Calculated properties

Crystal, Space group, System, measured, Method, Remark, Result
PtSnSe4, P-3m1, -, -, PBE+D3(BJ), -, E_form -0.36 eV per atom
ordered Sn0.25Ge0.75Se, -, "2D sheet, biaxial in-plane strain ε = -0.8%", -, GGA-PBE, -, ⟨dNN⟩ 2.583 Å; thickness t measured between outermost atomic centres 2.792 Å; shortest Se–X distance (X in the first shell) 2.532 Å; distance from Se to its farthest first-shell neighbor 3.057 Å
ZnIn2SnO6, P-6m2, at 5 GPa, -, PET-OMAD-S (machine-learned potential), -, average volume per atom 12.3 Å^3/atom
Cu2TaZr, Pmma, -, -, GGA-PBE, -, E_form 0.05 eV per atom
Sn, Pm-3m, -, "Sn (I41/amd): volume 27.06 Å³/atom (298 K, diffraction)", GGA-PBEsol, -, average volume per atom 27.7 Å^3/atom
GeSi2N4, P21/m, "(001) biaxial strain, ε = -2%", -, GGA-PBEsol, -, calculated direct band gap 3.733 eV
ZrHfO4, P-4m2, at 12 GPa, -, PW91, -, average volume per atom 10.8 Å^3/atom
Nb3Mo3CN5, P3m1, -, -, GGA-PBE, -, average volume per atom 10.8 Å^3/atom
Ga4Al2P3As3, P1, -2% strain applied along the [010] axis, -, r²SCAN, -, length of lattice vector a 6.814 Å; b 6.680 Å; lattice constant c 6.845 Å; density 4.223 g/cc; ⟨dNN⟩ 2.377 Å; shortest As–X distance (X in the first shell) 2.409 Å
ordered Mn3Al0.5Ga0.5C, Fm-3m, spin polarisation off, -, DFT-LDA, doubtful: it includes the strain energy of another functional's geometry, total energy relative to the ferromagnetically initialized calculation 140.6 meV per Mn atom
NiAs-type MoN, P63/mmc, -, MoN (phase not stated): formation enthalpy -17 kcal/mol, DFT-LDA, -, E_form -1.05 eV per atom
ordered Hf0.25Ti0.75O2, Cm, "(001) biaxial strain, ε = -2.4%", -, GGA-PBEsol, -, calculated direct band gap 3.182 eV